Calculated properties

MgAl4 (space group No. 2), Zn incorporated on the Mg sublattice, 1-in-7 replacement; PBEsol; lattice constant a 2.882 Å; lattice constant b 5.000 Å; lattice constant c 6.477 Å; mean distance from the doped site to its 12 nearest neighbours 2.868 Å; change in volume per atom -1.223 %
VAu4 (space group No. 87); PBE; lattice constant a 6.517 Å; lattice constant c 4.044 Å; density 16.22 g/cm³; mean distance to the nearest neighbour 2.845 Å; shortest distance between two atoms 2.839 Å; vs measured: a = 6.4, c = 3.98 Å (Ni4Mo type)
montroydite (HgO), Cu incorporated on the Hg sublattice, 1-in-16 replacement; r²SCAN+D3(BJ); lattice constant a 6.630 Å; lattice constant b 5.416 Å; lattice constant c 3.522 Å; mean distance from the doped site to its 2 nearest neighbours 1.890 Å; change in volume per atom -2.743 %
Y2Sc3N5 (space group No. 12); PBEsol; lattice constant a 10.87 Å; lattice constant b 3.268 Å; lattice constant c 8.022 Å; density 5.117 g/cm³; mean distance to the nearest neighbour 2.263 Å; β of the conventional cell 119.4 °
Ti2C (space group No. 12); PBE; lattice constant a 5.342 Å; lattice constant b 3.082 Å; lattice constant c 5.147 Å
Si3Se2O4 (space group C2); PBE; lattice constant a 5.296 Å; lattice constant b 10.44 Å; lattice constant c 5.921 Å
FeCr2S4 (space group No. 227); PBEsol; lattice constant a 9.696 Å; vs measured: a = 9.995 Å (spinel)
Hf2Zr2TiN5 (space group No. 166), Ta incorporated on the Zr sublattice, 16.7% Ta-doped; PBEsol; lattice constant a 3.153 Å; lattice constant c 38.49 Å; mean distance from the doped site to its 6 nearest neighbours 2.226 Å; change in volume per atom -0.894 %
Na2Ti2Sb2O (space group No. 139); PBEsol; lattice constant a 4.089 Å; lattice constant c 16.73 Å; vs measured: a = 4.153, c = 16.56 Å (diffraction)
tetragonal BaFe2As2; PBE (remark: doubtful); lattice constant a 3.963 Å; lattice constant c 12.59 Å; density 6.701 g/cm³; mean distance to the nearest neighbour 2.538 Å; shortest distance between two atoms 2.320 Å; vs measured: a = 3.957, c = 12.969 Å (tetragonal, 175 K)
ZrN (space group No. 71), biaxially strained by +3% in the (110) plane; PBEsol; lattice constant a 3.153 Å; lattice constant b 3.315 Å; lattice constant c 4.689 Å
cubic Li3Bi; PBEsol; lattice constant a 6.674 Å; vs measured: a = 6.722 Å (Fe3Si type)
RbAu5 (space group P6/mmm); r2SCAN (remark: doubtful: the k-mesh, or the interpolation on it, may be too coarse); lattice constant a 5.898 Å; lattice constant c 4.407 Å; density 13.39 g/cm³; mean distance to the nearest neighbour 2.888 Å; mean distance from Rb to its 18 nearest neighbours 3.589 Å; vs measured: a = 5.762, c = 4.442 Å (diffraction)
MnPdGe, film, in (10-10) orientation,, thickness ≈ 10 Å; PBEsol; lattice constant a 2.995 Å; lattice constant b 7.022 Å; mean distance to the nearest neighbour 2.536 Å; height between the outermost atoms 8.360 Å
MoTe2 (space group No. 11); r²SCAN+D3(BJ); lattice constant a 6.327 Å; lattice constant b 3.501 Å; lattice constant c 13.94 Å; β of the conventional cell 92.70 °; vs measured: a = 6.335, b = 3.471, c = 13.853 Å (monoclinic 1T', powder, 300 K, X-ray pair distribution function refinement, on the paper's own axes)
WMoTe4 (space group No. 8), vanadium incorporated on the W sublattice, 1-in-6 replacement; rVV10; lattice constant a 14.14 Å; lattice constant b 3.623 Å; lattice constant c 6.276 Å; mean distance from the doped site to its 6 nearest neighbours 2.724 Å; change in volume per atom -0.792 %
ScBi2FeO6 (space group No. 146), Zn incorporated on the Bi sublattice (site 1 of 2), 1-in-6 replacement; PBE; lattice constant a 5.621 Å; lattice constant c 14.23 Å; mean distance from the doped site to its 6 nearest neighbours 2.277 Å; change in volume per atom -4.418 %
InGaN2 (space group No. 156); PBEsol; lattice constant a 3.351 Å; lattice constant c 5.493 Å; density 6.608 g/cm³; mean distance to the nearest neighbour 1.993 Å; shortest distance between two atoms 1.925 Å
CoP3 (space group Im-3), Zn substituting for Co, 12.5% Zn; PBEsol; lattice constant a 7.705 Å; mean distance from the doped site to its 6 nearest neighbours 2.382 Å; change in volume per atom 2.620 %
Li4La2TlIn (space group R-3m), Zn substituting for Tl, 1 in 4; PBE; lattice constant a 5.031 Å; lattice constant c 24.65 Å; mean distance from the doped site to its 8 nearest neighbours 3.062 Å; change in volume per atom -0.547 %
SrCu2Sb2 (space group No. 129); r2SCAN; lattice constant a 4.566 Å; lattice constant c 10.77 Å; density 6.776 g/cm³; mean distance to the nearest neighbour 2.784 Å; shortest distance between two atoms 2.567 Å; vs measured: a = 4.516, c = 10.901 Å (CaBe2Ge2-type tetragonal, 300 K, powder XRD)
SnSi2Ge3 (space group No. 8), Al incorporated on the Si sublattice (site 2 of 3), 25% Al-doped; PBEsol; lattice constant a 7.066 Å; lattice constant b 12.21 Å; lattice constant c 7.030 Å; mean distance from the doped site to its 4 nearest neighbours 2.500 Å; change in volume per atom 1.503 %
CuO (space group F-43m), N substituting for O, 25% N; r2SCAN; lattice constant a 4.446 Å; mean distance from the doped site to its 4 nearest neighbours 1.835 Å; change in volume per atom -1.573 %
anatase-type SnO2, N incorporated on the O sublattice, 1-in-20 replacement; r2SCAN; lattice constant a 4.013 Å; lattice constant c 10.21 Å; mean distance from the doped site to its 3 nearest neighbours 2.118 Å; change in volume per atom 0.725 %